Computed values

PBE run on Tl2Te5 (I4/m) (remark: doubtful) finished: direction-averaged optical dielectric constant = 21.93, n_∞ (orientational average) = 4.683
PBEsol run on rhombohedral MgCdTe2 (No. 160), +1.5% biaxial strain parallel to (0001) (remark: doubtful) finished: direction-averaged optical dielectric constant = 7.099, n_∞ (orientational average) = 2.664
PBE run on hexagonal gallium nitride finished: direction-averaged optical dielectric constant = 5.759, n_∞ (orientational average) = 2.400; vs experimental value: electronic permittivity 5.35 (hexagonal, 298 K), refractive index 2.5 (wurtzite, 298 K, near band gap energy)
PBE run on wurtzite aluminum arsenide, +3.6% biaxial strain parallel to (10-10) (remark: doubtful) finished: direction-averaged optical dielectric constant = 10.01; vs experimental value: unstrained AlAs (zinc-blende, F-43m): electronic permittivity 8.2
r2SCAN run on YScInN3 (P3m1), -1.5% biaxial strain in the (0001) plane finished: direction-averaged optical dielectric constant = 8.219
PBE run on monoclinic Y6AlN7 (No. 12) (remark: doubtful) finished: direction-averaged optical dielectric constant = 10.69, n_∞ (orientational average) = 3.270
PBEsol run on chalcopyrite magnesium silicon phosphide (remark: doubtful) finished: direction-averaged optical dielectric constant = 8.857, n_∞ (orientational average) = 2.976; vs experimental value: electronic permittivity 7.622 (single crystal, along c, ellipsometry)
PBEsol run on zinc-blende aluminum phosphide finished: direction-averaged optical dielectric constant = 8.300, n_∞ (orientational average) = 2.881, birefringence n_∥ − n_⊥ relative to the optic axis = 0.000; vs experimental value: electronic permittivity 7.6 (zincblende, 300 K), refractive index 2.85 (zincblende, approximate, visible range)
PBE+D3 run on rutile-type silica, P = 2 GPa finished: direction-averaged optical dielectric constant = 3.439; vs experimental value: SiO2 (amorphous) at ambient pressure: electronic permittivity 2.13
PBE run on trigonal MgZn3O4 (No. 156), +2.4% biaxial strain in (0001), no Poisson relaxation (remark: doubtful) finished: direction-averaged optical dielectric constant = 4.528, n_∞ (orientational average) = 2.128
r2SCAN+D3(BJ)-ATM run on triclinic ScGaGeSiO7 (No. 1), -2% biaxial strain parallel to (001) finished: direction-averaged optical dielectric constant = 3.461, n_∞ (orientational average) = 1.860
r2SCAN+D3(BJ) run on Sn2S3Se (P3m1), at 1.5 GPa (remark: doubtful) finished: direction-averaged optical dielectric constant = 8.707
r2SCAN run on marcasite-type osmium diphosphide, -0.8% strain applied along the [010] axis (remark: doubtful) finished: direction-averaged optical dielectric constant = 16.20, n_∞ (orientational average) = 4.025
PBE+D3(BJ) run on BaSnF4 (P4/nmm), +3% uniaxial strain along [110] finished: direction-averaged optical dielectric constant = 3.157, n_∞ (orientational average) = 1.777
LDA run on alpha-lithium aluminate (No. 166) finished: direction-averaged optical dielectric constant = 3.115, n_∞ (orientational average) = 1.765, birefringence n_∥ − n_⊥ relative to the optic axis = -0.054; vs experimental value: LiAlO2 (phase not stated): refractive index 1.606 (at 589 nm, along c)
PBE+D3 run on wurtzite boron phosphide (No. 186) finished: direction-averaged optical dielectric constant = 9.061; vs experimental value: BP (zinc-blende, F-43m): electronic permittivity 8.2
PBEsol run on tetragonal LiO4I (No. 88) finished: direction-averaged optical dielectric constant = 4.134, n_∞ (orientational average) = 2.033
PBEsol run on tetragonal AgTlI2 (No. 140), +1% biaxial strain parallel to (001) (remark: doubtful) finished: direction-averaged optical dielectric constant = 7.180, n_∞ (orientational average) = 2.679
PBEsol run on rutile TiO2 (P42/mnm), +1.2% biaxial strain in the (001) plane finished: direction-averaged optical dielectric constant = 7.891, n_∞ (orientational average) = 2.809; vs experimental value: unstrained TiO2 (rutile, P42/mnm): electronic permittivity 7.37 (weighted mean over directions), refractive index 2.903 (at 589 nm, higher of two principal indices)
PBE run on Cs2SiF6 (Fm-3m) finished: direction-averaged optical dielectric constant = 1.962, n_∞ (orientational average) = 1.401, birefringence n_∥ − n_⊥ relative to the optic axis = 0.000; vs experimental value: refractive index 1.391 (cubic, at 589 nm)
PBE run on hexagonal lanthanum oxide, -4.5% biaxial strain in (11-20), no Poisson relaxation finished: direction-averaged optical dielectric constant = 4.984, n_∞ (orientational average) = 2.232; vs experimental value: unstrained La2O3 (P-3m1): electronic permittivity 4 (refractive index squared), refractive index 1.89 (at 2000 nm)
PBE+D3(BJ) run on hexagonal WMoSe4 (No. 187), +0.8% biaxial strain parallel to (0001) (remark: doubtful) finished: direction-averaged optical dielectric constant = 13.79, n_∞ (orientational average) = 3.713
PBE run on trigonal ScInN2 (No. 164), -2.4% strain applied along the [0001] axis (remark: doubtful) finished: direction-averaged optical dielectric constant = 10.13, n_∞ (orientational average) = 3.183
PBEsol run on Na2AgInF6 (Fm-3m) (remark: doubtful) finished: direction-averaged optical dielectric constant = 2.517, n_∞ (orientational average) = 1.587
PBEsol run on cesium bismuth bromide perovskite finished: direction-averaged optical dielectric constant = 4.198, n_∞ (orientational average) = 2.049, birefringence n_∥ − n_⊥ relative to the optic axis = -0.002
PBEsol run on cubic lithium iodide finished: direction-averaged optical dielectric constant = 4.349, n_∞ (orientational average) = 2.085, birefringence n_∥ − n_⊥ relative to the optic axis = 0.000; vs experimental value: electronic permittivity 3.8, refractive index 1.96 (at 470 nm, Eu-activated)
PBEsol run on rhombohedral CdZnSn2O6 (No. 146) (remark: doubtful) finished: direction-averaged optical dielectric constant = 4.930, n_∞ (orientational average) = 2.220
PBE run on orthorhombic BaTiO3 (barium titanate) (No. 38) finished: direction-averaged optical dielectric constant = 5.665, n_∞ (orientational average) = 2.380; vs experimental value: refractive index 2.395 (orthorhombic, at 589 nm, least principal value); BaTiO3 (P4mm): electronic permittivity 5.76 (approximate, square of visible refractive index 2.4)
PBE run on t-zirconia finished: direction-averaged optical dielectric constant = 5.516, n_∞ (orientational average) = 2.349, birefringence n_∥ − n_⊥ relative to the optic axis = -0.127, lowest Γ-point phonon frequency excluding acoustic modes (imaginary reported as negative) = 73.49 1/cm; vs experimental value: electronic permittivity 4.9 (tetragonal, average over directions); ZrO2 (phase not stated): size of the birefringence 0.07; ZrO2 (tetragonal, P42/nmc): refractive index 2.05 (film, visible region, approximate)
PBE run on tetragonal Al3As2Sb (No. 119) (remark: doubtful) finished: direction-averaged optical dielectric constant = 10.74
PBEsol run on Li2PbO3 (C2/c) (remark: doubtful) finished: direction-averaged optical dielectric constant = 5.489, n_∞ (orientational average) = 2.343
LDA run on cubic SrS (strontium sulfide) (No. 225), lattice parameters set to CaS values finished: direction-averaged optical dielectric constant = 5.524, n_∞ (orientational average) = 2.350, birefringence n_∥ − n_⊥ relative to the optic axis = 0.000; vs experimental value: unstrained SrS (B1, Fm-3m): refractive index 2.107 (at 589 nm); unstrained SrS (rock-salt, Fm-3m): electronic permittivity 4.4